Task: estimate the rVV10 result for willemite-II silicon nitride [I-43d] (remark: doubtful: it includes the strain energy of another functional's geometry).
Answer: formation energy per atom -1.1 eV per atom
As measured, Si3N4 (P63) has a formation enthalpy of -828 kJ/mol (powder, 298.15 K, fluorine combustion calorimetry).

Q: What does GGA-PBE give for a sheet of VTe2 (on the lattice of CrTe2) (remark: doubtful)?
A: The density of states within about 0.2 eV of the Fermi energy is 0.647 states/eV per atom and the spin polarization P close to the Fermi level is 60.68 %.

Task: estimate the vdW-DF result for orthorhombic Ba2O9SrTi2Zr [Cmmm].
Answer: calculated bandgap 2.0 eV

Task: estimate the TPSS result for cubic CN3Zr4 [Pm-3m].
Answer: density of states within about 0.2 eV of the Fermi energy 0.294 states/eV per atom

Q: What does PET-OMat-S (machine-learned potential) give for tetragonal CNTi2W2 [I-4m2]?
A: The V/N is 13 Å³ per atom.

Q: What does GGA-PBE give for a 2D form of GaSSeTl (remark: doubtful)?
A: The electron affinity χ is 4.9 eV.

Q: What does PW91 give for CoFe3 [P4/mmm]?
A: The density of states within about 0.2 eV of the Fermi energy is 0.670 states/eV per atom, the mean Fermi speed is 3.044 10⁵ m/s, the spin polarization P close to the Fermi level is 12.73 % and the largest atomic spin magnetic moment is 2.534 μ_B.

Task: estimate the r²SCAN result for cubic GaSc [Pm-3m].
Answer: density of states within about 0.2 eV of the Fermi energy 0.409 states/eV per atom, mean Fermi speed 4.457 10⁵ m/s, VRH shear modulus G 36.33 GPa, E_Hill 95.54 GPa, stiffness matrix element C11 101.8 GPa and stiffness matrix element C12 78.05 GPa

Task: estimate the GGA-PBEsol result for monoclinic ordered NiSi0.25Ge0.75 [Cm].
Answer: shortest Si nearest-neighbour distance 2.322 Å and distance from Si to its farthest first-shell neighbor 2.374 Å

Q: What does SevenNet-0+D3(BJ) (machine-learned potential) give for Mg4S2SeTe [P3m1]?
A: The V/N is 26 Å³ per atom.

Task: estimate the GGA-PBE result for tetragonal ordered Mg0.5Zn0.5O [P-4m2] (sheared by +3% between the [100] and [001] axes).
Answer: low-frequency dielectric constant 8

Q: What does PET-MAD-S 1.6+D3(BJ) (machine-learned potential) give for monoclinic ordered Sc0.5In0.5N [C2/m]?
A: The B0 is 199 GPa.

Q: What does SevenNet-l3i5 (machine-learned potential) give for cubic BiInO6Pb2 [Fm-3m]?
A: The V/N is 15 Å³ per atom.

Q: What does revPBE+D3(BJ) give for cubic ordered K0.5Na0.5ZnF3 [Fm-3m] (remark: doubtful)?
A: The hole conductivity effective mass (directional harmonic mean) is 1.142 m_0.

Task: estimate the r²SCAN result for a 2D form of BiGeSbTe4.
Answer: frequency of the lowest Γ-point optical mode (negative values denote imaginary frequencies) 17.19 cm^-1

Task: estimate the optB88-vdW result for monoclinic Co4NiSi10 [C2/m] (remark: doubtful: it includes the strain energy of another functional's geometry).
Answer: formation energy per atom -0.3 eV per atom